* zinc-blende BP: BLYP (remark: without LO-TO splitting) highest phonon wavenumber at q = 0 (without LO–TO splitting) 774 cm^-1; vs experiment: highest zone-centre phonon 794 cm⁻¹ (zinc blende, 300 K, Raman scattering)